Simulation summary

optB86b-vdW predicts that gadolinium orthoferrite (Pnma, no. 62) has an elastic modulus C33 of 262 GPa, an elastic modulus C44 of 80.4 GPa and an elastic modulus C66 of 105 GPa.
BEEF-vdW gives Ag2RbSbS4 (P3_221, no. 154) (remark: it relaxed far from the starting structure) an average volume per atom of 29.3 Å^3/atom. In the lab, it shows a volume of 26.49 Å³/atom (diffraction).
HSE06+D3 gives bertrandite Be4Si2O9H2 a theoretical smallest valence-to-conduction band separation at the same k-point of 8.21 eV.
r2SCAN+D3 predicts that delta-titanium dihydride has a net magnetic moment μ of 0.07 μB/atom.
PBE+D3 predicts that rutile iridium dioxide has a net magnetic moment μ of 0.00 μB/atom.
HSE06+D3 gives LuFe2O4 (R-3m) (remark: D3 may have made this false) an average volume per atom of 12.1 Å^3/atom. When LuFe2O4 (R-3m) is measured, the volume is 12.34 Å³/atom (diffraction).
LAK predicts that chromium difluoride (P2_1/c, no. 14) has a ΔH_f of -2.93 eV atom⁻¹. As measured, it has a formation enthalpy of -761.5 kJ/mol (298 K).
RPBE predicts that β-disodium disulfide has a theoretical smallest valence-to-conduction band separation at the same k-point of 1.29 eV.
B3LYP gives uranium diboride (P6/mmm, no. 191) a lattice constant a of 3.133 angstrom and a cell length c of 4.092 angstrom. As measured, it has a = 3.136, c = 3.988 Å (AlB2 type).
MS2 gives CsCl-type TmCd (Pm-3m) a lattice constant a of 3.642 angstrom. Experiment gives it a = 3.645 Å (diffraction).
LAK gives Pd3Gd (Pm-3m, no. 221) a net magnetic moment μ of 1.79 μB/atom. Experimentally, it has a saturation moment per atom of 1.75 μB (cubic AuCu3 type, 1.8 K, isothermal magnetisation).
DFT-PBE gives rock-salt VN (Fm-3m) a ΔH_f of -0.96 eV atom⁻¹. Experimentally, it has a formation enthalpy of -218 kJ/mol (face centred cubic).
SCAN predicts that LiYF4 (I41/a) has a bulk modulus B of 88 GPa. As measured, it has a bulk modulus of 81 GPa (Voigt average of ultrasonic elastic constants).
r2SCAN+D4 gives KNbO3 (Pm-3m) a G_iso of 127 GPa, an aggregate Young's modulus of 313 GPa, an orientation-averaged Poisson's ratio of 0.236, an elastic modulus C11 of 431 GPa, an elastic modulus C12 of 80.8 GPa and an elastic modulus C13 of 80.8 GPa. Experiment gives KNbO3 (Pm-3m) a C11 of 255 GPa (cubic, high-temperature cubic phase) and a C12 of 80 GPa (cubic, high-temperature cubic phase).
BLYP predicts that LaCsP4O12 (P2_1, no. 4) has a theoretical smallest valence-to-conduction band separation at the same k-point of 4.78 eV.
an optimally tuned hybrid with spin-orbit coupling gives monoclinic sodium antimony disulfide (single point on the r2SCAN geometry) a theoretical energy band gap of 1.77 eV. In experiments on it, the band gap is 1.73 eV (monoclinic, powder, 300 K, UV-Vis diffuse reflectance).